MACE-MPA-0 (machine-learned potential) predicts that tetragonal ScZrP (P4/nmm) has a volume of 18.6 Å³ per atom. DFT (r2SCAN) predicts that rhombohedral ordered Mg0.4Zn0.6S0.6Se0.4 (R3m) has a volume of 22.1 Å³ per atom. HISS+SOC gives Ta3VMo2 (P4/mmm) a volume of 16.3 Å³ per atom. DFT-PBEsol predicts that CdPbF6 (R-3) (remark: doubtful: two programs disagree under PBEsol) has a volume of 16.3 Å³ per atom. hybrid DFT (HSE06) gives orthorhombic Y3SbSe2 (Immm) a volume of 25.7 Å³ per atom. DFT-PBEsol gives orthorhombic MgLi2SiSe4 (Pmn21) a volume of 23.3 Å³ per atom. r²SCAN+SOC predicts that tetragonal Al4PN2Sb (P-4m2) has a volume of 16.1 Å³ per atom. DFT (LDA) predicts that monoclinic GaAl3N3As (Cm) (pressure: 6 GPa) has a volume of 12.5 Å³ per atom. DFT-PBEsol predicts that tetragonal SrMgBeN2 (I4mm) has a volume of 14.4 Å³ per atom. DFT-PBEsol gives cubic ordered Zr0.5Ti0.5Zn2 (F-43m) a volume of 15.3 Å³ per atom. PET-MAD-S 1.6 (machine-learned potential) gives hexagonal LaPtSn (P-6m2) (under biaxial strain of -1.2% in the (11-20) plane) a volume of 25.2 Å³ per atom. Experiment gives unstrained LaPtSn (Pnma) a volume of 23.63 Å³/atom (diffraction). r²SCAN+SOC gives trigonal Ti2CN (P3m1) a volume of 9.8 Å³ per atom. DFT-PBEsol gives orthorhombic FeRu3Ga12 (Amm2) (under biaxial strain of +3.6% in the (001) plane) a volume of 17.7 Å³ per atom. HISS gives Rh2FeSb (I4/mmm) a volume of 14.8 Å³ per atom. DFT (r2SCAN) gives rhombohedral Ca2Ir3As (R-3m) a volume of 17.7 Å³ per atom. SCAN predicts that cubic LiAg2Si (Fm-3m) has a volume of 14.8 Å³ per atom. DFT (r2SCAN) gives orthorhombic LaLuIr4B4N2 (Cmmm) a volume of 12.4 Å³ per atom. MACE-MPA-0 (machine-learned potential) predicts that Cd3SnSe4 (I-42m) (-2% uniaxial strain along [100]) has a volume of 32.5 Å³ per atom. DFT-PBEsol predicts that tetragonal Ba2TaO4 (I4/mmm) (pressure: 2 GPa) has a volume of 15.4 Å³ per atom. DFT (r2SCAN) predicts that MgZn3S2Se2 (R3m) (+0.5% uniaxial strain along [0001]) has a volume of 22.0 Å³ per atom. PET-OMat-S (machine-learned potential) predicts that hexagonal LaInAl (P63/mmc) has a volume of 26.3 Å³ per atom. DFT (LDA) predicts that cubic double perovskite Pb2InNbO6 has a volume of 13.2 Å³ per atom. DFT-PBEsol gives tetragonal Zr2N2O (I4/mmm) a volume of 17.5 Å³ per atom. PET-MAD-S 1.6 (machine-learned potential) gives orthorhombic HfSnGe2O8 (Imm2) a volume of 10.8 Å³ per atom.